Compound & Symmetry & Method & Compression modulus [GPa] & experiment \\
\hline
Lu$_2$NbBiO$_8$ & C2, monoclinic & SevenNet-0 (machine-learned potential) & 134 & - \\
Zr$_3$As$_4$ & I$\bar{4}$3d, cubic & PET-OMAD-S (machine-learned potential) & 122 & - \\
Cs$_2$InCl$_5$ & I4mm, tetragonal & PBEsol & 10 & - \\
FeRh$_2$In & P4/mmm, tetragonal & HSE06 & 188 & - \\
CsZn4P2As & P4/mmm & LDA & 47 & - \\
Sc$_4$In$_3$N$_7$ & R$\bar{3}$m, rhombohedral & PBEsol & 199 & - \\
ordered Ba$_{0.5}$Ca$_{0.5}$AuP & P$\bar{3}$m1, trigonal & PBEsol & 72 & - \\
Y$_4$O & Pm$\bar{3}$m, cubic & PBEsol & 66 & - \\
MgTiIrTl & F$\bar{4}$3m, cubic & PET-OMAD-S (machine-learned potential) & 142 & - \\
ZnP$_2$ & I4$_1$22, tetragonal & PBEsol & 68 & ZnP2 (P43212): bulk modulus = 62.91 GPa (listed as experimental) \\
NbRhCo$_3$Ni & R3m, rhombohedral & PET-OMat-S (machine-learned potential) & 208 & - \\
Pd6HfSn & Fm-3m & PET-OMAD-S (machine-learned potential) & 167 & - \\
AgNiP & F$\bar{4}$3m, cubic & WC & 144 & - \\
BeHg$_3$Te$_4$ & P3m1, trigonal & PBEsol & 44 & - \\
ordered Bi$_2$AsTe$_{0.5}$Se$_{1.5}$ & Cm, monoclinic & PBEsol & 36 & - \\
ordered Hg$_{0.75}$Zn$_{0.25}$S$_{0.75}$Te$_{0.25}$ & Pm, monoclinic & SevenNet-0 (machine-learned potential) & 45 & - \\
W4CuAgAl6 & C2/m & MACE-MPA-0 (machine-learned potential) & 184 & - \\
CaAg$_2$S$_2$ & P$\bar{3}$m1, trigonal & r²SCAN & 66 & - \\
TiTaMo$_4$ & Cmmm, orthorhombic & EAM (force field) & 221 & - \\
Sc$_2$Rh$_3$Ge & R$\bar{3}$m, rhombohedral & PBEsol & 174 & - \\
Cr$_2$In & I4/mmm, tetragonal & PET-OMat-S (machine-learned potential) & 85 & - \\
TaWRu$_4$ & Cmmm, orthorhombic & PET-OMat-S (machine-learned potential) & 233 & - \\
PdCu$_7$ & Fm$\bar{3}$m, cubic & EAM (force field) & 126 & - \\
AlNbO$_4$ & F$\bar{4}$3m, cubic & PET-MAD-S 1.6 (machine-learned potential) & 97 & - \\
Al2InGa2As5 & Cm & PBEsol & 67 & - \\
ordered Sr$_{0.5}$Ca$_{0.5}$Cd$_2$O$_3$ & C2, monoclinic & MACE-MPA-0+D3(BJ) (machine-learned potential) & 111 & - \\
AgAlSiSe4 & I-4 & PET-MAD-S 1.6+D3(BJ) (machine-learned potential) & 40 & - \\
InSbSe$_3$ & P2$_1$/m, monoclinic & rVV10 & 36 & - \\
ordered Mg$_{0.5}$Cd$_{0.5}$Be$_2$Te$_3$ & P3, trigonal & PBEsol & 51 & - \\
HfIrSi$_2$ & Pmn2$_1$, orthorhombic & PBEsol & 186 & - \\
TlGa$_3$Al$_2$P$_6$ & P3m1, trigonal & MACE-MPA-0 (machine-learned potential) & 80 & - \\
NbPd2Al & P4/mmm & SevenNet-0 (machine-learned potential) & 137 & - \\